Computed values

In experiments on unstrained CaMoO4 (tetragonal scheelite, I41/a), the band gap is 3.79 eV (powder, UV-vis diffuse reflectance). scheelite-type CaMoO4 (-2% biaxial strain in the (001) plane) was studied in RS-DDH, where its calculated bandgap energy equals 5.78 eV.
Within r²SCAN+SOC, molybdenum carbide (Mo4C3) (space group Cmmm, #65) is found to have a calculated bandgap energy of 0.00 eV.